At the HSEsol level, tetragonal perovskite BaTiO3 (+2.4% biaxial strain in the (100) plane, other dimensions held) (remark: doubtful: it includes the strain energy of another functional's geometry) shows a strain energy Es of 15.35 meV per atom.
At the DFT (PBE) level, W6Cr7 (No. 166) shows a formation enthalpy of 0.06 eV/atom.
According to DFT (r2SCAN), ScYN2 (P4/mmm) has a volume of 13.2 A^3/atom.
At the DFT-LDA level, ordered W0.5Mo0.5S2 (No. 6) (+1% biaxial strain in the (001) plane, other dimensions held) shows an orientationally averaged effective hole mass (harmonic average) of 0.625 m_e.
According to PBE+D3(BJ), SnPtS3Se (No. 156) (-0.8% biaxial strain in the (0001) plane) has a strain energy Es of 1.681 meV per atom and a ⟨σ∥⟩ (tension positive) of -1.479 GPa.
At the SevenNet-l3i5 (machine-learned potential) level, SrCaHfNbO6 (No. 216) shows a formation enthalpy of -2.97 eV/atom.
According to DFT (r2SCAN), HfTa2Nb2C5 (No. 166) has a DOS within ~0.2 eV of EF of 0.258 states/eV per atom.
According to r2SCAN+D3(BJ), FeOCl-type ZrNBr (+1.6% biaxial strain in the (001) plane, other dimensions held) (remark: doubtful) has an orientationally averaged effective hole mass (harmonic average) of 0.695 m_e.
According to DFT (r2SCAN), PbNi2O3 (Cmmm) (at 6 GPa) has a DOS within ~0.2 eV of EF of 0.402 states/eV per atom, a spin polarisation near the Fermi level of -35.82 % and a maximum site-projected spin moment of 0.558 μB.
According to PET-OMat-S (machine-learned potential), NbVCN (No. 25) has a lowest zone-center optical phonon frequency (negative if imaginary) of 216.7 cm⁻¹.
Experiment gives MnTe (hexagonal, P63/mmc) a hole mass of 0.35 m_e (single crystal, 2.5e+17 carriers per cm³, 100 K, p-type, from thermopower and resistivity). Experiment gives unstrained MnTe (P63/mmc) an ordered moment of 4.35 μB (single crystal, for Mn, single-crystal neutron diffraction at 90 K). According to vdW-DF2, MnTe (No. 36) (+1.5% uniaxial strain along [010], other dimensions held) has an orientationally averaged effective hole mass (harmonic average) of 1.311 m_e and a maximum site-projected spin moment of 4.231 μB.
According to GFN1-xTB (tight binding), GeSi7C7Sn (No. 156) (-0.5% uniaxial strain along [0001]) has a DOS within ~0.4 eV of EF of 0.047 states/eV per atom, a strain energy Es of 0.233 meV per atom and a uniaxial stress (tension positive) of -1.601 GPa.
In experiments on MgO (Fm-3m), the band gap is 8.0 eV (NaCl type). At the DFT (r2SCAN) level, MgO (No. 225) shows a calculated direct band gap of 5.729 eV.
At the WC level, Na3NbS4 (P-43m) shows a calculated direct band gap of 2.985 eV.
According to MACE-MPA-0+D3(BJ) (machine-learned potential), BaTi2SnO6 (No. 123) has a formation enthalpy of -2.87 eV/atom.
According to PBE+D3(BJ), SnSiO4 (C2) (+1.2% biaxial strain in the (010) plane) has an orientationally averaged effective hole mass (harmonic average) of 4.445 m_e and a ⟨σ∥⟩ (tension positive) of 0.722 GPa.